1. Hf₂Mo₂C₃ (R3̄m): r2SCAN meta-GGA computed E_gap 0.00 eV
2. Na₃TaF₈ (C2/c), (100) plane strained biaxially by +1%: GW (G₀W₀@PBE) computed E_gap 9.03 eV
3. Ag4HgGe2Te7 (Cc): DFT (PBEsol) computed E_gap 0.00 eV
4. Ag₂Au₆GaSb (C2): AM05 computed E_gap 0.00 eV
5. La₂Ni₄GeSb₃ (P4̄m2): HSE06 hybrid DFT computed E_gap 0.00 eV
6. C₇H₅P (Pc), at a pressure of 1.5 GPa: HSE06+D3 computed E_gap 3.38 eV
7. Ta₂SnS₆ (C2/m): r²SCAN+D3(BJ) computed E_gap 0.00 eV
8. PbHgSe₂ (Amm2), at a pressure of 4 GPa: HSE06 hybrid DFT computed E_gap 0.00 eV
9. GaAlSe₃ (Cmc2₁): r²SCAN+D3(BJ) computed E_gap 1.31 eV
10. Pt₂AsN₃ (P2₁): HSE06 hybrid DFT computed E_gap 0.65 eV
11. Ca₂MnMoO₆ (I4/m): HSE06 hybrid DFT (remark: doubtful) computed E_gap 0.00 eV
12. ordered PbHgSe₀.₅Te₁.₅ (Pmm2): revTPSS computed E_gap 0.00 eV
13. NaNbO₃ (P4mm): RS-DDH computed E_gap 3.41 eV; vs measured: NaNbO3 (orthorhombic perovskite, Pbcm): band gap 3.45 eV
14. Ca3SiO (Imma), +1% uniaxial strain along [100]: r2SCAN meta-GGA computed E_gap 0.29 eV; vs measured: unstrained Ca3SiO (Imma): band gap 0.87 eV (powder, diffuse reflectance)
15. KRhF6 (R-3): r2SCAN meta-GGA computed E_gap 0.17 eV
16. InBiSb2S3Te3 (Cm), Cm order with 67% unlike pairs: PBE0 computed E_gap 1.39 eV
17. ordered K₀.₅Na₀.₅TaO₃ (Amm2), at a pressure of 10 GPa: DFT (PBEsol) computed E_gap 2.25 eV
18. ordered In₀.₅Al₀.₅Se₀.₇₅Te₀.₂₅ (Pm): rev-vdW-DF2 computed E_gap 0.83 eV
19. Cu₂ZnSnS₄ (Fmm2): GW (G₀W₀@HSE06) computed E_gap 1.02 eV
20. Bi₂S₃ (P31c), (0001) plane strained biaxially by +1.6%: MN12-SX computed E_gap 1.77 eV; vs measured: unstrained Bi2S3 (phase not stated): band gap 1.3 eV (direct, approximate)
21. ReOF₄ (C2/c): HISS computed E_gap 4.06 eV
22. Mg₃Hg₃Se₅Te (C2/m): DFT (PBEsol) computed E_gap 0.00 eV
23. Ge₂SbTe₂Se (Pm): HSE06 hybrid DFT computed E_gap 0.00 eV
24. Sr₂Au₄AgSn₃ (P4̄m2): r²SCAN-L computed E_gap 0.00 eV
25. NaCaTlSi (F4̄3m): WC (remark: doubtful: the gap is so narrow that the bands may be crossed or inverted) computed E_gap 0.12 eV
26. RbTe₃ (C2/m), with the lattice vectors of KTe₃: vdW-DF-cx computed E_gap 0.00 eV
27. ordered FeSi₀.₅Ge₀.₅ (P2₁): DFT (PBEsol) computed E_gap 0.00 eV
28. AgGaSO (Pc), P1 order with 50% unlike pairs: B1WC computed E_gap 1.49 eV
29. Na₂HgSnCl₆ (R3): GW (G₀W₀@HSE06) computed E_gap 3.51 eV
30. C₁₀H₉BrClNO₂ (P2₁): HSE06+D3 computed E_gap 5.03 eV
31. ordered Ge₀.₆Si₀.₄ (Imma): HSEsol computed E_gap 0.94 eV; vs measured: Ge0.6Si0.4 (alloy, amorphous): optical gap 1.41 eV (film, hydrogenated alloy)
32. ZnInPTe (R3m): CAM-B3LYP computed E_gap 3.79 eV